[HSE06+D3(BJ)] 2H-tungsten disulphide in P63/mmc: calculated widest gap in the density of states around EF = 1.314 eV, calculated gap between the highest occupied and lowest unoccupied levels = 1.314 eV; vs measured: band gap = 1.4 eV (layered van der Waals crystal, 300 K, ionic liquid-gated ambipolar transistor transfer curves)